Calculated properties

In the lab, WCl6 (R-3) shows a volume of 25.50 Å³/atom (diffraction). According to B3LYP, α-tungsten(VI) chloride (remark: it relaxed far from the starting structure) has a V/N of 109 Å³ per atom.